Computed values

compound & symmetry & case & theory & remark & result & measured \\
\hline
BaMn4O8 & No. 166 & keeping the CaMn4O8 lattice & DFT (PBEsol) & - & computed band gap 0.00 eV & - \\
PbFe2TiO6 & No. 146 & - & DFT (PBEsol) & - & volume per atom 11.2 Å^3/atom & - \\
SrCd2Sb2 & No. 164 & - & PET-OMat-S (machine-learned potential) & - & volume per atom 31.5 Å^3/atom & volume 30.04 Å³/atom (diffraction) \\
IrPdSi2 & Pmm2 & - & DFT (PBEsol) & without LO-TO splitting & top zone-centre optical mode 372 cm⁻¹ & - \\
Ni7PbO12 & No. 148 & - & DFT (r2SCAN) & - & max. atomic spin moment ms 1.540 μB & - \\
InGa4AlSb6 & No. 156 & - & SevenNet-l3i5 (machine-learned potential) & - & G_VRH 16.31 GPa; polycrystalline Young's modulus (Hill) 42.05 GPa; C11 56.18 GPa; C12 23.15 GPa; C13 19.05 GPa; C33 64.50 GPa & - \\
CdB2ZrO6 & No. 148 & - & r2SCAN+rVV10 & doubtful: it includes the strain energy of another functional's geometry & heat of formation -2.78 eV/atom & - \\
Lu4Ti3O12 & No. 148 & -2% equibiaxial strain in (0001) & PBE0 & - & computed min. direct gap 5.386 eV & - \\
BaSrTi2O6 & P4/mmm & on the lattice of BaSrHf2O6 & DFT (PBEsol) & doubtful & direction-averaged hole mass mh (harmonic mean) 1.266 m₀ & - \\
LiMgIn2 & F-43m & at 6 GPa & optB88-vdW & - & volume per atom 20.4 Å^3/atom & - \\
LiReO4 & Fd-3m & - & SevenNet-l3i5 (machine-learned potential) & - & bulk modulus B0 37 GPa & - \\
wurtzite indium monophosphide & - & +1.6% uniaxial deformation along [1-100], cell otherwise fixed & DFT (PBEsol) & - & lowest optical-branch frequency at the BZ center (negative for an imaginary mode) 53.16 cm⁻¹ & - \\
W3SiC4 & No. 215 & - & PBE+SOC & - & density of electronic states g(E) within roughly 0.2 eV on either side of the Fermi level 0.482 states/eV per atom & - \\
hexagonal boron nitride & - & - & HSE06@PBE & - & computed band gap 4.81 eV & band gap 5.8 eV (hexagonal, 298 K) \\
InB3N4 & No. 25 & - & rev-vdW-DF2 & - & density of electronic states g(E) within roughly 0.2 eV on either side of the Fermi level 0.097 states/eV per atom & - \\
PbSnSSe & Pmm2 & -1.5% biaxial strain in the (001) plane & DFT (PBE) & - & volume per atom 27.7 Å^3/atom & - \\
CdHgZnTe3 & P3m1 & - & Stillinger-Weber (force field) & - & bulk modulus B0 47 GPa & - \\
BiMnO3 & P4mm & - & DFT (PBE) & - & computed band gap 0.16 eV & BiMnO3 (monoclinic distorted perovskite, C2/c): band gap 0.9 eV (powder, soft X-ray emission and absorption) \\
TlAlH4 & No. 140 & +1.5% equibiaxial strain in (001) & DFT (PBE) & - & lattice parameter along the a axis 4.980 Å; c 12.02 Å; crystallographic density Dx 5.246 g/cm3; mean distance to the closest neighbouring atom 1.920 Å; d_min(Al–first shell) 1.717 Å; maximum first-shell bond length around aluminum 1.783 Å & - \\
Si4C3Ge & No. 156 & - & DFT (PBE) & - & density of electronic states g(E) within roughly 0.2 eV on either side of the Fermi level 0.217 states/eV per atom & - \\
Ga2AlAs3 & No. 44 & - & DFT (PBE) & doubtful & average electronic part of the relative permittivity 13.33; mean long-wavelength refractive index 3.651 & - \\
PbZnO2 & P4/nmm & +3% biaxial strain in the (001) plane, other dimensions held & DFT (LDA) & doubtful: the gap is so narrow that the bands may be inverted & direction-averaged hole mass mh (harmonic mean) 0.787 m₀ & - \\
HfGe4SiN8 & No. 160 & - & HSE06@PBE & - & computed min. direct gap 3.131 eV & - \\
rock-salt HfC & Fm-3m & +1% uniaxial strain along [001] & PBE+SOC & - & density of electronic states g(E) within roughly 0.2 eV on either side of the Fermi level 0.134 states/eV per atom & - \\